Calculated properties

| Crystal | Symmetry | System | Functional | Remark | Bulk resistivity at room temperature [micro-ohm cm] | measured |
|---|---|---|---|---|---|---|
| V4Pt | R-3m | - | r2SCAN | - | 29.1 | - |
| V2ZnN | P63/mmc | - | PBEsol | - | 28.7 | - |
| Ba2CuZn | R3m | - | PBEsol | - | 35.0 | - |
| Ca2Cu3 | Immm | - | PBEsol | - | 12.5 | - |
| HfZrAsP | P63mc | - | PBEsol | - | 22.4 | - |
| Sc2VC2 | C2/c | - | r2SCAN | - | 38.8 | - |
| LaZnSi | I-4m2 | - | r2SCAN | - | 107.8 | - |
| V3MoSi2 | Fmm2 | in the unit cell of Ta3MoSi2 | r2SCAN | doubtful | 164.5 | - |
| Ca2Pt3Sb | R-3m | - | PBEsol | - | 12.8 | - |
| RuCu2Al4 | I4/mmm | - | r2SCAN | - | 28.8 | - |
| Ga2AlN2P | P3m1 | (11-20) in-plane biaxial strain of -2% | r2SCAN | doubtful | 33.7 | - |
| YNi2B2C | I4/mmm | (100) in-plane biaxial strain of +2.4% | r2SCAN | - | 41.1 | unstrained YNi2B2C (I4/mmm): resistivity 36 μΩ cm (single crystal, 300 K) |
| MoAlSi | Fdd2 | - | r2SCAN | - | 32.9 | - |
| PdGa | P213 | - | r2SCAN | - | 14.5 | - |
| TiP-type ZrAs | - | under 5 GPa | PBEsol | - | 27.4 | ZrAs (P63/mmc) at ambient pressure: resistivity 393 μΩ cm (powder, 300 K, four-lead) |
| Ta2Nb4C3 | P3m1 | - | r2SCAN | - | 20.6 | - |